Computed values

HfTiNbN<sub>3</sub> (I4mm) (+1% axial strain in the [110] direction) was studied in DFT (PBE), where its density of states within about 0.2 eV of the Fermi level equals 0.388 states/eV per atom. Within DFT-LDA, Co<sub>2</sub>SiGe (Pmc2<sub>1</sub>) is found to have a density of states within about 0.2 eV of the Fermi level of 0.704 states/eV per atom. Ge<sub>3</sub>Sn (P6<sub>3</sub>mc) was studied in PET-OMat-S (machine-learned potential), where its lowest optical phonon at the zone centre (negative if imaginary) equals 33.75 cm⁻¹. InScO<sub>3</sub> (P6<sub>3</sub>/mmc) (in the unit cell of InGaO<sub>3</sub>) was studied in GW (G0W0 from PBE), where its computed band gap equals 4.4 eV. In the lab, SnO2 (Pbcn) shows a band gap of 3.74 eV (film, optical transmission). α-PbO2-type tin dioxide was studied in PBE0@PBE, where its computed smallest direct gap equals 3.708 eV. InAgSe (Pmmm) (under 15 GPa pressure) was studied in DFT (r2SCAN), where its density of states within about 0.4 eV of the Fermi level equals 0.344 states/eV per atom. Within DFT (PBEsol), CuAu-I ordered InGaAs<sub>2</sub> (under 4.5 GPa pressure) is found to have a volume of 24 Å³ per atom. Zn6S3SeTe2 (P3m1) was studied in DFT (PBEsol), where its formation energy equals -0.6 eV per atom. Experimentally, MgTe (F-43m) at ambient pressure has a band gap of 3.5 eV (quoted in the Experimental column of Table 1). Within PBE+D3, rock-salt magnesium telluride (under 3 GPa pressure) is found to have a computed smallest direct gap of 2.409 eV. Experimentally, unstrained Ag3BO3 (R-3c) has a volume of 13.59 Å³/atom (diffraction). Ag3BO3 (R-3c) (-0.75% biaxial strain in the (0001) plane) was studied in DFT (PBE), where its volume equals 14 Å³ per atom. Sr<sub>3</sub>CrMn<sub>2</sub>O<sub>9</sub> (R3m) was studied in PBE+U, where its volume equals 12 Å³ per atom. tungsten(VI) oxide (WO<sub>3</sub>) (Pm-3m) was studied in rVV10 (remark: doubtful), where its hole mass (harmonic mean over directions) equals 1.774 m_e.